First-principles data

| compound | space group | theory | average volume per atom [Å³/atom] | expt. |
|---|---|---|---|---|
| ordered Sr0.5Ca0.5O2 | C2/m | DFT (r2SCAN) | 13.0 | - |
| Ba8La15RhO32 | R-3m | hybrid DFT (HSE06) | 19.9 | - |
| BiSb3S6 | P2_1/m | r²SCAN+rVV10 | 24.8 | - |
| CuSbSe | Pnma | DFT (r2SCAN) | 24.8 | - |
| Ce2WC2 | P42/mnm | DFT (r2SCAN) | 16.8 | - |
| chalcopyrite CaGeN2 | - | r²SCANh | 13.1 | - |
| ordered Hf0.25Ti0.75 | P6_3/mmc | r²SCAN+rVV10 | 18.4 | - |
| Y4C3 | I-43d | DFT (r2SCAN) | 17.5 | - |
| Zr16SnSi7 | I422 | DFT (r2SCAN) | 19.8 | - |
| Y6Al2N | Fm-3m | r²SCAN+rVV10 | 24.4 | - |
| GdBiS3 | R3c | DFT (r2SCAN) | 26.9 | - |
| Bi3ScO6 | R-3 | hybrid DFT (HSE06) | 16.2 | - |
| ordered La2Ge0.125Si2.875O9 | Cm | DFT (r2SCAN) | 14.5 | - |
| K2Cu2ThS4 | C2/m | DFT (r2SCAN) | 23.1 | - |
| VAl35As18P18 | Pm | r²SCANh | 21.6 | - |
| Ru7B3 | P6_3mc | DFT (r2SCAN) | 11.3 | volume 11.37 Å³/atom (diffraction) |
| Nb2Te2S | P2_1/m | r²SCAN+rVV10 | 25.4 | - |
| La3Ru2Ge4 | C2/m | r²SCAN+rVV10 | 22.1 | - |
| Ca7PtSn4Se16 | P-1 | HSEsol | 27.4 | - |
| KIn2Bi3 | P-42_1m | r²SCAN+rVV10 | 33.1 | - |
| La4Ag3Ga | Pmm2 | DFT (r2SCAN) | 28.5 | - |
| Y6Sb5Se | C2/m | DFT (r2SCAN) | 28.9 | - |
| MgInAlO4 | Cmcm | DFT (r2SCAN) | 11.6 | - |
| Bi7AuAs8S24 | P1 | r²SCAN+rVV10 | 23.8 | - |